Computed values

Cu3AsS4 (#31), B_As, 1/4 substitution | r²SCAN | lattice constant a 7.259 Å | lattice constant b 6.327 Å | lattice constant c 6.078 Å | mean distance from the doped site to its 4 nearest neighbours 1.955 Å | change in volume per atom -3.590 %
PbCsCO3F (#187), Ge_C, 1/6 substitution | HSE06 | lattice constant a 5.558 Å | lattice constant c 4.972 Å
IrSn intermetallic (#164) | r²SCAN | lattice constant a 3.987 Å | lattice constant c 5.641 Å
NbTiSrBaO6 (#216), K_Sr, 1/4 substitution | PBEsol | lattice constant a 7.978 Å | mean distance from the doped site to its 12 nearest neighbours 2.875 Å | change in volume per atom -0.224 %
ZrAgZnSn intermetallic (#47), Hf_Zr, 1/8 substitution | r²SCAN | lattice constant a 4.112 Å | lattice constant b 4.222 Å | lattice constant c 4.386 Å | mean distance from the doped site to its 12 nearest neighbours 2.987 Å | change in volume per atom -0.223 %
barium uranium copper sulfide Ba2UCu2S5 (#12) | PBEsol | lattice constant a 13.45 Å | lattice constant b 3.987 Å | lattice constant c 9.187 Å [observed: a = 13.606, b = 4.082, c = 9.322 Å (153 K, on the paper's own axes)]
TiTaNb2Co8 intermetallic (#115), Sc_Nb, 1/4 substitution | PBEsol | lattice constant a 4.692 Å | lattice constant c 6.637 Å | mean distance from the doped site to its 16 nearest neighbours 2.807 Å | change in volume per atom 0.583 %
Y2Ir2O7 (Fd-3m), N substituting for O (next to 2 Ir), 1 in 28 | r²SCAN | lattice constant a 10.17 Å | mean distance from the doped site to its 2 nearest neighbours 1.773 Å | change in volume per atom 0.443 %
Fe3GaGe2 (P6/mmm) | r²SCAN | lattice constant a 4.988 Å | lattice constant c 4.057 Å
FeNiAu2 (P4mm) | PBEsol | lattice constant a 2.760 Å | lattice constant c 7.377 Å
cadmium mercury zinc sulfide Cd3Hg4ZnS8 (#6), Ag_Cd (site 3 of 3), 1/6 substitution | r²SCAN | lattice constant a 6.739 Å | lattice constant b 4.087 Å | lattice constant c 14.36 Å | mean distance from the doped site to its 4 nearest neighbours 2.526 Å | change in volume per atom -0.723 %
Ir2PdZn4 intermetallic (#139) | r²SCAN | lattice constant a 5.957 Å | lattice constant c 5.920 Å
PtAu intermetallic (#65) | r²SCAN | lattice constant a 2.786 Å | lattice constant b 4.848 Å | lattice constant c 4.884 Å | density 19.74 g/cm³ | mean distance to the nearest neighbour 2.786 Å | shortest distance between two atoms 2.786 Å
In2Sb4Se4Te5, Ti_Sb (site 2 of 4) in a sheet, 1/8 substitution | r²SCAN | lattice constant a 4.115 Å | lattice constant b 11.08 Å | height between the outermost atoms 7.269 Å | mean distance from the doped site to its 6 nearest neighbours 2.660 Å | change in area per atom -1.643 %
TaW2MoN4 (P-6m2), O substituting for N (next to 3 Mo and 3 W), 1 in 16 | r²SCAN | lattice constant a 2.874 Å | lattice constant c 11.58 Å | mean distance from the doped site to its 6 nearest neighbours 2.332 Å | change in volume per atom 1.273 %
Hf2N2Se (#194), P_N, 1/16 substitution | HSE06 | lattice constant a 3.663 Å | lattice constant c 13.20 Å | mean distance from the doped site to its 4 nearest neighbours 2.392 Å | change in volume per atom 2.947 %
manganese iron silicide MnFe2Si (#225), Ca_Mn, 1/8 substitution | r²SCAN (remark: doubtful) | lattice constant a 5.617 Å | mean distance from the doped site to its 8 nearest neighbours 2.545 Å | change in volume per atom 3.807 %
cadmium tin telluride CdSn4Te5 (#139) | r²SCAN | lattice constant a 4.472 Å | lattice constant c 31.43 Å | density 6.474 g/cm³ | mean distance to the nearest neighbour 3.104 Å | shortest distance between two atoms 3.047 Å
strontium tin selenide SrSn2Se3 (#12), Bi_Sn, 1/10 substitution | r²SCAN | lattice constant a 7.519 Å | lattice constant b 12.99 Å | lattice constant c 4.332 Å | mean distance from the doped site to its 6 nearest neighbours 3.087 Å | change in volume per atom 0.941 %
potassium sodium thallium iodide K2NaTlI4 (#10), S_I (next to 3 K, 2 Na and 1 Tl), 1/16 substitution | HSE06 | lattice constant a 8.509 Å | lattice constant b 4.890 Å | lattice constant c 8.519 Å | mean distance from the doped site to its 6 nearest neighbours 3.147 Å | change in volume per atom -2.379 %
Ba4Ge2O (#11) | r²SCAN | lattice constant a 7.907 Å | lattice constant b 7.436 Å | lattice constant c 8.541 Å | β of the conventional cell 104.0 °
Na5BrI4 (#139), Se_I (site 2 of 2), 1/12 substitution | HSE06 | lattice constant a 4.523 Å | lattice constant c 31.76 Å | mean distance from the doped site to its 6 nearest neighbours 3.106 Å | change in volume per atom -1.009 %
hafnium niobium nickel germanide HfNbNiGe2 (#12), Ti_Hf, 1/6 substitution | r²SCAN | lattice constant a 9.627 Å | lattice constant b 3.886 Å | lattice constant c 9.416 Å | mean distance from the doped site to its 9 nearest neighbours 2.775 Å | change in volume per atom -0.779 %
cobalt silver sulfide Co2AgS4 (#141), Se_S, 1/16 substitution | PBEsol | lattice constant a 6.806 Å | lattice constant c 9.624 Å | mean distance from the doped site to its 4 nearest neighbours 2.377 Å | change in volume per atom 0.992 %